| formula | symmetry | case | theory | V/N [Å³/atom] | experiment |
|---|---|---|---|---|---|
| B1 zinc(II) oxide | - | uniaxial strain ε = -0.5% along [111] | vdW-DF-cx | 9.8 | unstrained ZnO (P63mc): volume = 11.90 Å³/atom (298 K, diffraction) |
| Sc2N | P-3m1 | - | MS-B86bl | 16.6 | - |